formula & space group & system & method & remark & result & expt. \\
\hline
BaAlNbO$_5$ & #15 & hydrogen interstitial & HSE & - & trap level E$_t$ − E$_v$ (0/+1) 4.01 eV; trap depth E$_c$ − E$_t$ (0/+1) 0.47 eV; trap level E$_t$ − E$_v$ (-1/0) 4.31 eV; trap depth E$_c$ − E$_t$ (-1/0) 0.17 eV & - \\
CaCr$_2$O$_4$(100) surface & #62 & terminated by Ca over O, from the bulk band edges & r²SCAN+U & - & valence band maximum below the vacuum level 3.83 eV & - \\
Sb$_8$Se$_9$S$_3$ & #2 & neutral selenium vacancy defect, Wyckoff position 2i (0.02, 0.31, 0.79), Se-rich limit & r²SCAN+rVV10 & - & formation energy of the unrelaxed defect 2.28 eV; total magnetic moment change ΔM 0.0 Bohr magnetons & - \\
Sr2AuN & Cmcm & dilute Zn solute & r²SCAN & it replaces Au; with a chemical potential of -0.93 eV for the replaced atom & solution energy relative to the elemental solute -0.05 eV & - \\
Mn2TiV3(PO4)6 & P1 & - & r²SCAN+U & - & total magnetic moment per atom 0.00 μB/atom & - \\
monoclinic HfO2 & P21/c & Al on Hf's site next to Sr on Hf's site & PBE0 & - & metastable trap level E$_t$ − E$_v$ (-3/-2) 2.35 eV & - \\
Lu(SeO$_3$)F & #11 & nitrogen substitutional on oxygen, site multiplicity 2, Wyckoff letter e, coordinates 0.08 0.25 0.47 & r²SCAN with HSE06 band edges & - & photoluminescence linewidth at room temperature for recombination of a conduction-band electron with the defect in charge state 0 0.60 eV & - \\
MgZn$_4$O$_5$(11$\bar{2}$0) surface & #156 & terminated by MgZn$_4$O$_5$ over MgZn$_4$O$_5$, from the bulk band edges & HSE & - & conduction band minimum below the vacuum level 3.99 eV & Zn0.8Mg0.2O (P63mc): electron affinity 3.7 eV (film, UPS and UV-vis Tauc gap) \\